Benchmark for ZrPt8 (I4/mmm)

### Lattice constant c
| source | value | notes |
|---|---|---|
| lab | 3.96 Å | polycrystal, X-ray diffraction at room temperature |
| lab | 3.955 Å | polycrystal, X-ray diffraction at room temperature |
| r²SCAN | 3.971 Å | calculated |

### Lattice constant a
| source | value | notes |
|---|---|---|
| lab | 8.413 Å | polycrystal, X-ray diffraction at room temperature |
| lab | 8.411 Å | polycrystal, X-ray diffraction at room temperature |
| r²SCAN | 8.443 Å | calculated |